DFT results

InB3N4 (space group Cm); SevenNet-l3i5 (machine-learned potential); bulk modulus 155 GPa
δ′-NbN (space group P63/mmc), +1.5% uniaxial strain along [1-100], other dimensions held; CHGNet 0.3.0 (machine-learned potential) (remark: without LO-TO splitting); top optical phonon 565 cm⁻¹
orthorhombic Cd2Hg2S3Se (space group Pmm2); DFT-r2SCAN; energy of formation -0.51 eV per atom
Li2InAlSe4 (space group I-4); r²SCAN+D3(BJ); volume 24.2 Å³ per atom
FeCo2Sb (space group I4/mmm), -0.5% biaxial strain in the (001) plane; CHGNet 0.3.0 (machine-learned potential); lowest optical phonon at the zone centre (negative if imaginary) 66.91 cm⁻¹
rhombohedral ZnAlSbTe (space group R3m), +2% strain applied along the [1-100] axis; DFT-PBEsol (remark: doubtful); static permittivity 12.7
LuB (space group P21/m); MS-PBEl; density of states within about 0.4 eV of the Fermi level 0.577 states/eV per atom
Ruddlesden-Popper Sr2TiO4, under biaxial strain of +1.5% in the (110) plane; PET-OMAD-S (machine-learned potential); volume 13.6 Å³ per atom [measured: unstrained Sr2TiO4 (I4/mmm): volume = 13.58 Å³/atom (diffraction)]
rhombohedral Cs3Ag3Sb2 (space group R-3m); r²SCAN+SOC; energy of formation -0.44 eV per atom
monoclinic ScInW2N6 (space group Pm), under biaxial strain of -3% in the (100) plane; vdW-DF3-opt2; energy relative to the unstrained cell 16.75 meV/atom; mean in-plane stress, positive in tension -6.043 GPa
WMnCoGa (space group I4/mmm); DFT-HSE06; bulk modulus 243 GPa
monoclinic K2Ag2ThS4 (space group C2/m), +1.6% strain applied along the [100] axis; B3PW91; calculated smallest direct gap 2.838 eV
C49 TiSi2, +4.5% strain applied along the [001] axis; DFT (LDA); density of states within about 0.2 eV of the Fermi level 0.275 states/eV per atom; energy relative to the unstrained cell 22.68 meV/atom; uniaxial stress, positive in tension 11.67 GPa
Be4Te3O (space group P-43m); r²SCAN+D3(BJ); calculated band gap 0.18 eV
orthorhombic TiIrPtAu (space group Pmmm); PET-OMat-S (machine-learned potential); lowest optical phonon at the zone centre (negative if imaginary) 90.57 cm⁻¹
rock-salt CaO (space group Fm-3m); PET-OMat-S+D3(BJ) (machine-learned potential); volume 13.8 Å³ per atom [measured: volume = 13.97 Å³/atom (293 K, diffraction)]
trigonal Ti2Mo3WC3 (space group P3m1); DFT-r2SCAN; energy of formation -0.42 eV per atom
orthorhombic Ir2Rh (space group Immm); DFT (LDA); volume 13.6 Å³ per atom
trigonal TaWSi2C4 (space group P3m1); DFT-PBEsol; energy of formation 0.11 eV per atom
orthorhombic AlB3P2Sb2 (space group Cmm2); DFT-HSE06; volume 16.9 Å³ per atom
rhombohedral Rb4ZnAs2 (space group R-3m); TASK; calculated smallest direct gap 2.698 eV
orthorhombic ordered Cs0.6Li0.4I (space group Imm2); PBEsol+D3(BJ) (remark: doubtful: it relaxed to a cell whose proportions differ from the given one's by over 8%); calculated band gap 4.04 eV
orthorhombic LaBiGa2O6 (space group Imm2), constrained to the LaBiAl2O6 lattice; DFT-r2SCAN; mean distance to the nearest neighbour 2.007 Å; mean distance from the Ga site to its 6 nearest neighbours 1.935 Å
tetragonal AgCuTl2S4 (space group I-42m), under biaxial strain of +2.4% in the (001) plane; DFT-HSE06; volume 24.3 Å³ per atom